2H-BaMnO3 (P63/mmc): calculated and measured properties

Volume. Calculations give 14.41 Å³/atom with PET-OMat-S (machine-learned potential), 14.15 Å³/atom with PBE+U, 13.47 Å³/atom with r2SCAN+U+rVV10, 14.44 Å³/atom with MACE-MPA-0 (machine-learned potential), 13.35 Å³/atom with r2SCAN+rVV10, 14.13 Å³/atom with MACE-MPA-0+D3(BJ) (machine-learned potential), 13.58 Å³/atom with DFT (r2SCAN), 13.69 Å³/atom with r2SCAN+U, 12.51 Å³/atom with DFT (LDA), 13.54 Å³/atom with PBEsol+U, 13.81 Å³/atom with DFT (PBE), 13.33 Å³/atom with DFT (PBEsol) and 13.63 Å³/atom with hybrid DFT (HSE06). In the lab it is 13.54 Å³/atom (diffraction).

Highest zone-center phonon (calculated without LO-TO splitting). Calculations give 638.9 cm⁻¹ with PET-OMat-S (machine-learned potential), 682.9 cm⁻¹ with DFT (r2SCAN), 641.2 cm⁻¹ with DFT (PBE), 698.6 cm⁻¹ with DFT (LDA) and 667 cm⁻¹ with r2SCAN+U. Measurements give 660 cm⁻¹ (300 K, Raman scattering).

Lattice constant c. Calculations give 4.85 Å with DFT (PBEsol), 4.877 Å with DFT (r2SCAN) and 4.926 Å with DFT (PBE). Experiment gives 4.816 Å (295 K, powder X-ray diffraction).